DFT results

compound; symmetry; case; method; result; expt.
RhCuAl2; #10; -; MACE-MPA-0 (machine-learned potential); "Voigt–Reuss–Hill shear modulus 56.95 GPa; polycrystalline Young's modulus (Hill) 151.0 GPa; Poisson's ratio from the Hill-averaged bulk and shear moduli 0.326; polycrystalline longitudinal sound velocity 5.767 km/s; polycrystalline transverse sound velocity 2.931 km/s; θD from elastic constants 407.7 K"; -
HfCl4; P2/c; -; optB88-vdW; calculated band gap 3.92 eV; -
SnPbSeTe; #31; -; rev-vdW-DF2; "volumetric mass density 7.143 g/cm3; avg. NN distance rNN 2.922 angstrom; cell parameter a 4.429 angstrom; length of lattice vector b 12.12 angstrom; unit cell dimension c 4.612 angstrom; Pb-site bond length averaged over the 3 nearest neighbours 3.101 angstrom"; -
CoPd3Ni2; #38; biaxial ε∥ = +1%, (001) plane; DFT (PBE); volume 13.5 Å³ per atom; -
ordered Na0.5Li0.5Cl; #123; -; PET-MAD-S 1.6 (machine-learned potential); E_form -2.06 eV per atom; -
FeTaS4; #187; biaxial ε∥ = -3%, (0001) plane; PBE+D3(BJ); strain perpendicular to the (0001) plane 1.394 %; -
C; Fd-3m; -0.5% biaxial strain in the (111) plane; r2SCAN+D3(BJ); "strain energy 1.388 meV per atom; mean in-plane stress σ∥ (positive = tensile) -6.662 GPa"; -
FeCoPtNi; #47; biaxial ε∥ = -1%, (001) plane; EAM (force field); "strain energy 0.979 meV per atom; mean in-plane stress σ∥ (positive = tensile) -1.390 GPa"; -
NaCuF2; P4/mmm; -; SevenNet-l3i5 (machine-learned potential); volume 12.1 Å³ per atom; -
V2O5; P-1; +1% biaxial strain in the (100) plane; PBE+D3(BJ); volume 13.2 Å³ per atom; unstrained V2O5 (Pmmn): volume = 12.91 Å³/atom (diffraction)
GeSi4C5; I-4m2; +2.4% biaxial strain in the (001) plane; GFN1-xTB (tight binding); "strain energy 13.42 meV per atom; mean in-plane stress σ∥ (positive = tensile) 7.655 GPa"; -
zinc-blende GaN; F-43m; -; DFT (PBE); volume 11.8 Å³ per atom; GaN (P63mc): volume = 11.52 Å³/atom (diffraction)